According to r2SCAN+rVV10, Mo<sub>2</sub>O<sub>14</sub>Ta<sub>2</sub>W [P1, no. 1] has a volume of 13.9 Å³/atom.

According to r²SCAN, Ba9Sr2Si4O19 [I4mm] has a volume of 18.7 Å³/atom.

According to r²SCAN, ordered Mg<sub>0.5</sub>Cd<sub>0.5</sub>S [Pna2<sub>1</sub>, no. 33] has a volume of 23.9 Å³/atom.

According to r²SCAN, AgCu<sub>3</sub> [P4/nmm, no. 129] has a volume of 12.9 Å³/atom.

According to r²SCAN, Ag<sub>3</sub>AsSe<sub>4</sub> [Pmn2<sub>1</sub>, no. 31] has a volume of 25.3 Å³/atom.

According to r²SCAN, BC<sub>2</sub>TiV<sub>2</sub> [Cmcm, no. 63] has a volume of 9.4 Å³/atom.

According to r2SCAN+rVV10, LaN<sub>3</sub>OY<sub>3</sub> [R3m, no. 160] has a volume of 15.2 Å³/atom.

At the r²SCAN level, GaPd<sub>4</sub>Pt<sub>4</sub> [I4/mmm, no. 139] shows a volume of 15.0 Å³/atom.

At the r2SCAN+rVV10 level, In<sub>31</sub>MoSn<sub>16</sub>Te<sub>16</sub> [P2, no. 3] shows a volume of 35.6 Å³/atom.

According to r²SCAN, Ta2NbRu [Fm-3m] has a volume of 16.6 Å³/atom.

According to r²SCAN, high-temperature BaO<sub>3</sub>Si has a volume of 16.1 Å³/atom.

At the r²SCAN level, NaSrGaTeO6 [I-4] shows a volume of 11.5 Å³/atom.

At the HSE06 level, MgO<sub>13</sub>Sn<sub>3</sub>Zr<sub>3</sub> [P6<sub>3</sub>, no. 173] shows a volume of 12.1 Å³/atom.

According to r2SCAN+rVV10, C<sub>4</sub>Hf<sub>8</sub>N<sub>3</sub> [C2/m, no. 12] has a volume of 12.8 Å³/atom.

According to r²SCAN, Li2Ir2Zn3Ga [Pn-3m] has a volume of 13.4 Å³/atom.

At the r2SCAN+rVV10 level, AuRb<sub>3</sub>Se<sub>2</sub> [R-3c, no. 167] shows a volume of 38.1 Å³/atom.

At the r²SCAN level, AgGd<sub>2</sub>Rh [P4/mmm, no. 123] shows a volume of 22.4 Å³/atom.

According to r²SCAN, O<sub>7</sub>Sc<sub>2</sub>V<sub>2</sub> [Fd-3m, no. 227] has a volume of 10.3 Å³/atom.

According to SCAN, AlLuO<sub>3</sub> perovskite has a volume of 9.9 Å³/atom.

At the r2SCAN+U+rVV10 level, Ni2(Se2O7)(SeO4) [Amm2] shows a volume of 12.9 Å³/atom.

At the HSE06 level, Cd<sub>3</sub>GeMgS<sub>6</sub> [Cc, no. 9] shows a volume of 23.4 Å³/atom.

At the r2SCAN+rVV10 level, Pt<sub>14</sub>Te<sub>25</sub> [P3, no. 143] shows a volume of 24.3 Å³/atom.

According to HSE06, Mg4InSbTe4 [Cmc21] has a volume of 34.3 Å³/atom.

According to r²SCAN, ScHf6Pt7Ge7 [R3] has a volume of 19.6 Å³/atom.

In the lab, GeSe (Pnma) shows a volume of 22.57 Å³/atom (diffraction). According to r2SCAN+rVV10, rhombohedral GeSe [R3m, no. 160] has a volume of 23.0 Å³/atom.

At the r²SCAN level, B<sub>2</sub>GeTa<sub>2</sub> [Pmmn, no. 59] shows a volume of 11.9 Å³/atom.

According to r²SCAN, CsLuSc2Hf2N6 [P-3m1] has a volume of 13.6 Å³/atom.

According to r²SCAN, GaNi<sub>2</sub>Si<sub>3</sub> [R-3m, no. 166] has a volume of 13.3 Å³/atom.

According to r²SCAN, Be<sub>4</sub>HfN<sub>4</sub> [R3m, no. 160] has a volume of 8.5 Å³/atom.

At the r²SCAN level, Rh2FeAl [Fm-3m] shows a volume of 13.3 Å³/atom.

According to r²SCAN, C<sub>11</sub>Hf<sub>19</sub>P<sub>5</sub>S<sub>4</sub> [P3m1, no. 156] has a volume of 15.1 Å³/atom.

At the r2SCAN+rVV10 level, As<sub>2</sub>MoNa [P-6m2, no. 187] shows a volume of 18.9 Å³/atom.